Calculated properties

Within HSEsol, Al2N3Sc (P63mc, #186) is found to have a theoretical bandgap energy of 4.5 eV.
Within DFT-LDA, double perovskite Cl6Cs2NaY is found to have a theoretical bandgap energy of 4.9 eV.
cubic Br3CsPb (Pm-3m, #221) was studied in HSE06@PBE, where its theoretical bandgap energy equals 2.0 eV.
CGePb2 (R3m, #160) (on the lattice of Sn2CGe) was studied in WC, where its theoretical bandgap energy equals 0.0 eV.
WS3 (P4/mbm) was studied in PBE+D3(BJ), where its theoretical bandgap energy equals 1.0 eV.
Within DFT (PBEsol), Fe4GeSi3 (R3, #146) (+2% biaxial strain in the (0001) plane) (remark: doubtful: the gap is so narrow that the bands may be crossed or inverted) is found to have a theoretical bandgap energy of 0.1 eV.
RuNiAl2 (P4mm) was studied in RPBE, where its theoretical bandgap energy equals 0.0 eV.
SSe3Sn2 (P-3m1, #164) was studied in PBE+D3, where its theoretical bandgap energy equals 0.6 eV.
Within PBE+D3(BJ), GaAlB2N4 (P3m1) (at 8 GPa) is found to have a theoretical bandgap energy of 0.0 eV.
CdO4Zn3 (P3m1, #156) was studied in AM05, where its theoretical bandgap energy equals 0.3 eV. Experimentally, CdO4Zn3 (alloy, P63mc) has a band gap of 2.46 eV (film, near-band-edge luminescence).
MnZn (Pm-3m, #221) (+1% biaxial strain in the (110) plane) was studied in WC, where its theoretical bandgap energy equals 0.0 eV.
HfNb2TiSi4 (R3m) was studied in rSCAN, where its theoretical bandgap energy equals 0.0 eV.
Within HSE06@PBE, Na2CaOF2 (P4/mmm) (-0.5% uniaxial strain along [001]) is found to have a theoretical bandgap energy of 3.8 eV.
Al2N3Y (Cmc21, #36) (+1% uniaxial strain along [010]) was studied in HSE06@PBE, where its theoretical bandgap energy equals 3.6 eV.
K6O7Si2 (P21/c, #14) (+3% biaxial strain in the (100) plane) was studied in DFT (PBE), where its theoretical bandgap energy equals 3.3 eV.
Co3GePd3Si2 (Pm, #6) (+4.5% shear strain between [001] and [010]) was studied in optB88-vdW, where its theoretical bandgap energy equals 0.0 eV.
Ge3O8Si (C2/m, #12) (-0.8% uniaxial strain along [100]) was studied in hybrid DFT (HSE06), where its theoretical bandgap energy equals 4.3 eV.
Within GW (G₀W₀@PBE), half-Heusler CoNbSn (+0.75% biaxial strain in the (001) plane) is found to have a theoretical bandgap energy of 0.9 eV.
A 2D form of I3Sb (-1.6% biaxial strain in its plane) was studied in HSE06@PBE, where its theoretical bandgap energy equals 2.8 eV.
Al3PAs2 (P63mc) was studied in PBE0@PBE, where its theoretical bandgap energy equals 3.0 eV.
Within SCAN, GeSiSn2Te8 (Imm2, #44) is found to have a theoretical bandgap energy of 0.0 eV.
wurtzite FLi (P63mc, #186) (-1% biaxial strain in the (11-20) plane) was studied in GW (G₀W₀@PBE), where its theoretical bandgap energy equals 12.0 eV. Experiment gives unstrained FLi (Fm-3m) a band gap of 14.2 eV.
BGaInN3 (Cm, #8) (on the lattice of InAlBN3) was studied in revPBE, where its theoretical bandgap energy equals 1.4 eV.
Cr2F6KTl (Fm-3m, #225) (+1% biaxial strain in the (001) plane) was studied in DFT-LDA, where its theoretical bandgap energy equals 0.0 eV.